Computed values

1. (010)-oriented Al4Cu2Ti3 surface in C2/m, monoclinic, 8.5 Å slab: PBEsol DOS near EF (about ±0.2 eV) 0.824 states/eV per atom
2. RbH4VO2F4 in C2/c, monoclinic, neutral missing oxygen atom, 24-atom supercell: r²SCAN total magnetic moment per cell 4 Bohr magnetons, maximum local spin moment 1.607 Bohr magnetons
3. Au2CoLa5 in Pbam, orthorhombic: HISS calculated electronic band gap 0.0 eV
4. V2O5 in Cc, monoclinic: LC-ωPBE calculated largest spacing between adjacent energy levels near the Fermi level 8.214 eV, calculated HOMO-LUMO gap 8.214 eV; vs measured: V2O5 (orthorhombic alpha-V2O5, Pmmn): optical gap = 2.47 eV (powder, UV-Vis absorption)
5. (110)-oriented CoMoNb2 surface in Fm-3m, cubic, 4.4 Å slab: r²SCAN (remark: doubtful) surface formation energy 2.5 J m⁻²
6. NbHf2Te6, neutral missing tellurium atom (next to 1 Hf and 2 Nb) in a sheet, 27-atom supercell, elemental reference states: r²SCAN defect formation enthalpy ΔHf 1.8 eV
7. (100)-oriented Ga2InAs2Sb surface in Imm2, orthorhombic, 8.4 Å slab: HSE06 valence band maximum below the vacuum level 5.1 eV
8. NbK2Cl6 in P4/mnc, tetragonal, iodine incorporated on the chlorine sublattice (1-fold site), substituted fraction x = 1/24: LDA DOS near EF (about ±0.4 eV) 0.796 states/eV per atom
9. Sb2Ga2STeSe4 in Cm, monoclinic: rev-vdW-DF2 volume 26 Å³/atom
10. (110)-oriented CoIr4 surface in I4/m, tetragonal, 8.4 Å slab: PBEsol+DMFT largest persistent d-electron local moment in the paramagnet 0.627 Bohr magnetons, maximum instantaneous local moment of a d shell 1.600 Bohr magnetons, quasiparticle mass enhancement factor m*/mb 1.306
11. AgCu3Au4Sn4 in C2/m: MACE-MPA-0 (machine-learned potential) polycrystalline shear modulus in the Voigt-Reuss-Hill approximation 19.48 GPa, aggregate Young's modulus Y (VRH) 53.80 GPa, Poisson's ratio from the Hill-averaged bulk and shear moduli 0.381, vL (polycrystal) 3.023 km s⁻¹, transverse elastic wave velocity in the polycrystal 1.326 km s⁻¹, Debye temperature ΘD from the average sound velocity 165.6 K
12. Zn2PbSrO2S2 in P3m1, trigonal: r2SCAN+rVV10 (remark: doubtful) direction-averaged hole mass mh (harmonic mean) 1.423 m0
13. (100)-oriented Sr4Ba5 surface in I4/mmm, tetragonal, 7.2 Å slab: PBEsol surface formation energy 0.4 J m⁻²
14. Ga5NPAs3 in Cm, neutral H interstitial, 30-atom cell, from the pure elements: MS1 (remark: doubtful: it includes the strain energy of another functional's geometry) defect formation enthalpy ΔHf -0.1 eV
15. wurtzite CdSe in P63mc, Nb substituting for Cd, 12.5% Nb: PBEsol (remark: doubtful: the moment doesn't fit the electron count, so bands are partly filled on this k-mesh) total magnetic moment per cell 2.594 Bohr magnetons, maximum local spin moment 1.535 Bohr magnetons
16. SnZnCu2S4 in Pmn2_1, orthorhombic: evGW0@r2SCAN (remark: doubtful) calculated largest spacing between adjacent energy levels near the Fermi level 0.495 eV
17. permingeatite (Cu3SbSe4), bismuth incorporated on the copper sublattice (site 2 of 2), substituted fraction x = 1/24: r²SCAN a 5.716 Å, lattice parameter c 11.37 Å, average bond length at the dopant site (4 nearest neighbors) 2.831 Å, relative change in volume per atom 2.545 %
18. (100)-oriented AlCuCa surface in Pnma, orthorhombic, 14.0 Å slab: PBEsol surface formation energy 1.2 J m⁻²
19. VTaNbC3 in P3m1, neutral Ta-on-Nb antisite (site 2 of 2), 48-atom cell, from the pure elements: PET-OMat-S (machine-learned potential) defect formation enthalpy ΔHf -0.3 eV
20. As2OS2 in P1, triclinic, neutral native arsenic interstitial, 30-atom supercell, elemental reference states: SevenNet-l3i5+D3(BJ) (machine-learned potential) defect formation enthalpy ΔHf 1.2 eV
21. Mg6GeO8 in Fm-3m, cubic: r²SCAN ΔEf -2.8 eV atom⁻¹
22. (001)-oriented AuScBaTe3 surface in P2_1/m, monoclinic, 9.6 Å slab: HSEsol electron affinity (EA) 3.8 eV
23. Al3GaSb4 in Pmm2, orthorhombic, neutral antimony-on-aluminum antisite defect (site 2 of 2), 32-atom supercell: r²SCAN average nearest-neighbor outward relaxation at the defect site 0.269 Å, maximum displacement of a host atom from its unrelaxed position 0.280 Å
24. IrRu5Nb4 in P-1, triclinic: HSE06 DOS near EF (about ±0.4 eV) 0.461 states/eV per atom
25. (100)-oriented Ge2Te2S surface in Cmc2_1, orthorhombic, 3.8 Å slab: PBEsol surface formation energy 0.2 J m⁻²
26. Ta3B2, (101)-oriented film, thickness of about 9 Å, with substitution of the outermost Ta by Hf: PBEsol mean nearest-neighbor separation 2.177 Å, thickness between the outermost atoms 8.141 Å, substituent–host nearest-neighbor distance in the film 2.372 Å
27. CrZnSF5 in P1, neutral F vacancy (site 8 of 10), 32-atom cell: r2SCAN+rVV10 total magnetic moment per cell 13 Bohr magnetons, maximum local spin moment 2.568 Bohr magnetons
28. Ni2Ac4Mg2O11N in Pm, monoclinic, large pair separation: PBEsol (remark: doubtful: the reference from which the result counts may be unsound) defect–defect interaction energy (negative if attractive) -0.084 eV
29. K4LiCuAsSb in Cm: PET-OMat-S (machine-learned potential) ΔEf -0.4 eV atom⁻¹
30. (010)-oriented NiZrGe surface in Pnma, orthorhombic, 5.8 Å slab: r2SCAN+rVV10 DOS near EF (about ±0.2 eV) 0.912 states/eV per atom
31. Cu4AgPtNi2 in Pmm2, orthorhombic: HSE03 calculated electronic band gap 0.0 eV
32. V3AsN in Cmcm, (110) surface, 5.9 Å film: HSEsol workfunction 3.9 eV